| Compound | Space group | System | Theory | Computed VBM–CBM gap [eV] | measured |
|---|---|---|---|---|---|
| Al2GaN3 | I4/mmm | -2.25% biaxial strain in (100), no Poisson relaxation | PBEsol | 2.9 | Al2GaN3 (alloy, P63mc): band gap 4.87 eV (film, optical transmittance and reflectance) |
| B2NP | P3m1 | at p = 3 GPa | HSE06 | 1.2 | - |
| B2 rhodium aluminide | - | - | WC | 0.0 | - |
| Zn2MgTe3 | P3m1 | - | PBEsol | 1.3 | - |